Calculated properties

| Formula | Space group | Case | Method | Remark | Result | lab value |
|---|---|---|---|---|---|---|
| Co | Fm-3m | - | LDA (VWN) | - | DOS within ~0.2 eV of E_F 1.162 states/eV per atom; ⟨v_F⟩ 3.688 10⁵ m/s; electron spin polarization in an energy window around E_F -71.60 %; largest atomic spin magnetic moment 1.642 Bohr magnetons | Co (cubic close-packed (fcc), nanocrystalline, Fm-3m): ordered moment 1.8 μB (film, 21.6 nm, for Co, 300 K, SQUID magnetometry) |
| CaCu5-type LaCu5 | - | - | rSCAN | - | DOS within ~0.2 eV of E_F 0.644 states/eV per atom | - |
| Cd3AsP | Cmme | - | DFT-PBE | - | DOS within ~0.2 eV of E_F 0.195 states/eV per atom | - |
| InB4P5 | Cm | - | DFT-PBE | - | DOS within ~0.2 eV of E_F 0.060 states/eV per atom | - |
| fcc silver | - | - | DFT-PBEsol | - | DOS within ~0.2 eV of E_F 0.276 states/eV per atom; ⟨v_F⟩ 13.88 10⁵ m/s | - |
| intermetallic RuCo2Ni | P4/mmm | - | DFT (LDA) | - | DOS within ~0.2 eV of E_F 1.537 states/eV per atom; ⟨v_F⟩ 2.823 10⁵ m/s; electron spin polarization in an energy window around E_F -1.14 %; largest atomic spin magnetic moment 1.010 Bohr magnetons | - |
| SiSeH2 | P4/mmm | on the lattice of SiTeH2 | SCAN | - | DOS within ~0.2 eV of E_F 0.417 states/eV per atom | - |
| Hg2AsF | P-6m2 | +1.5% biaxial strain in the (0001) plane, other dimensions held | DFT-PBE | - | DOS within ~0.2 eV of E_F 0.296 states/eV per atom; ⟨v_F⟩ 5.671 10⁵ m/s; average in-plane stress (σ_xx + σ_yy)/2 (tensile > 0) 1.454 GPa | - |
| intermetallic Fe3Co2Mn | P4/mmm | - | DFT-PBE | - | DOS within ~0.2 eV of E_F 0.863 states/eV per atom; electron spin polarization in an energy window around E_F 12.65 %; largest atomic spin magnetic moment 2.768 Bohr magnetons | - |
| AgCuAl6 | P4/mmm | +1.6% biaxial strain in the (001) plane | DFT (LDA) | - | DOS within ~0.2 eV of E_F 0.371 states/eV per atom; E_strain 4.583 meV/atom; average in-plane stress (σ_xx + σ_yy)/2 (tensile > 0) 2.824 GPa | - |
| NbReS4 (niobium rhenium sulfide) | P-6m2 | at 6 GPa | optB88-vdW | - | DOS within ~0.2 eV of E_F 0.740 states/eV per atom | - |
| intermetallic CoAl2 | Cmmm | at 5 GPa | DFT-PBE | - | DOS within ~0.2 eV of E_F 0.403 states/eV per atom | - |
| awaruite (Ni3Fe) | - | - | DFT-PBE | - | DOS within ~0.2 eV of E_F 0.730 states/eV per atom; ⟨v_F⟩ 3.305 10⁵ m/s; electron spin polarization in an energy window around E_F -59.31 %; largest atomic spin magnetic moment 2.868 Bohr magnetons | ordered moment 2.97 μB (for Fe, neutron diffraction) |
| EuGaAl3 | I-4m2 | +2% biaxial strain in the (001) plane | LAK | doubtful | DOS within ~0.2 eV of E_F 0.301 states/eV per atom; electron spin polarization in an energy window around E_F 31.19 % | - |
| CuAuO2 (copper gold oxide) | R-3m | - | DFT-PBE | - | DOS within ~0.2 eV of E_F 0.498 states/eV per atom; ⟨v_F⟩ 3.219 10⁵ m/s | - |
| La2RhZn | P4/mmm | - | DFT-PBE | - | DOS within ~0.2 eV of E_F 0.890 states/eV per atom; ⟨v_F⟩ 3.795 10⁵ m/s | - |
| intermetallic AgCu3Ni2Sn2 | Amm2 | -1.5% biaxial strain in the (010) plane | DFT (LDA) | - | DOS within ~0.2 eV of E_F 0.458 states/eV per atom | - |
| TiCu | P-6m2 | at 4.5 GPa | WC | - | DOS within ~0.2 eV of E_F 1.091 states/eV per atom; ⟨v_F⟩ 2.876 10⁵ m/s | - |
| Sn4SSe2Te | Pm | on the lattice of Ge4SSe2Te | rev-vdW-DF2 | - | DOS within ~0.2 eV of E_F 0.079 states/eV per atom | - |
| PdB (palladium boride) | Pnma | - | DFT-PBE | - | DOS within ~0.2 eV of E_F 0.389 states/eV per atom | - |
| cobalt aluminide (CoAl) | C2/m | spins ferromagnetic | LDA (VWN) | - | DOS within ~0.2 eV of E_F 0.836 states/eV per atom; largest atomic spin magnetic moment 0.000 Bohr magnetons | - |
| Hf2RuNiSi2 | R-3m | at 6 GPa | DFT-PBE | - | DOS within ~0.2 eV of E_F 0.270 states/eV per atom | - |
| intermetallic CoFe | Cmmm | +1% uniaxial strain along [001], other dimensions held | DFT-PBEsol | doubtful | DOS within ~0.2 eV of E_F 0.909 states/eV per atom; ⟨v_F⟩ 3.458 10⁵ m/s; largest atomic spin magnetic moment 2.530 Bohr magnetons; E_strain 1.142 meV/atom | unstrained CoFe (Pm-3m): ordered moment 2.8 μB (for Fe, ordered alloy, approximate, neutron diffraction and magnetization) |
| intermetallic HfAl | P-6m2 | +1% uniaxial strain along [1-100] | DFT-PBE | - | DOS within ~0.2 eV of E_F 1.112 states/eV per atom; ⟨v_F⟩ 3.725 10⁵ m/s; E_strain 0.375 meV/atom; uniaxial stress (+ tensile, − compressive) 0.770 GPa | - |
| Ni3Cu3Sn2 | Amm2 | -4.5% biaxial strain in the (001) plane | DFT-PBE | - | DOS within ~0.2 eV of E_F 0.547 states/eV per atom; E_strain 35.03 meV/atom; average in-plane stress (σ_xx + σ_yy)/2 (tensile > 0) -8.654 GPa | - |
| BaCu3O4 (barium copper oxide) | Cmmm | - | r2SCAN+D3(BJ) | - | DOS within ~0.2 eV of E_F 0.376 states/eV per atom | - |
| NbSe2 | R-3m | - | rev-vdW-DF2 | - | DOS within ~0.2 eV of E_F 0.627 states/eV per atom; ⟨v_F⟩ 4.406 10⁵ m/s | - |
| MnGeO2 | C2/m | - | DFT (LDA) | - | DOS within ~0.2 eV of E_F 0.230 states/eV per atom; electron spin polarization in an energy window around E_F -17.69 %; largest atomic spin magnetic moment 4.490 Bohr magnetons | - |
| Sn2NP | R-3m | - | rev-vdW-DF2 | - | DOS within ~0.2 eV of E_F 0.391 states/eV per atom; ⟨v_F⟩ 8.439 10⁵ m/s | - |
| L12 TaIr3 | Pm-3m | +2.25% biaxial strain in the (001) plane, other dimensions held | DFT (LDA) | - | DOS within ~0.2 eV of E_F 0.409 states/eV per atom; ⟨v_F⟩ 5.678 10⁵ m/s | - |
| MoTiC2 | P3m1 | - | DFT-PBE | - | DOS within ~0.2 eV of E_F 0.505 states/eV per atom | - |
| ZrNb2MoN4 | P3m1 | on the lattice of ZrW2MoN4 | DFT-PBEsol | - | DOS within ~0.2 eV of E_F 0.280 states/eV per atom | - |